[r²SCAN] tetragonal ZrPd₂Ge₃ (zirconium palladium germanide) in I4/mmm, #139: volume = 17.6 Å³/atom
[PBEsol] Nb3CrAl2Si2 in P3m1: volume = 16.5 Å³/atom
[PBEsol] orthorhombic intermetallic TiNi₃ in Pmmn, #59, at 10 gigapascals: volume = 10.9 Å³/atom; vs lab value: TiNi3 (P63/mmc) at ambient pressure: volume = 11.67 Å³/atom (diffraction)
[PET-OMat-S (machine-learned potential)] orthorhombic silver aluminium sulfide in Amm2, #38: volume = 21.9 Å³/atom; vs lab value: AgAlS2 (P3m1): volume = 18.14 Å³/atom (diffraction)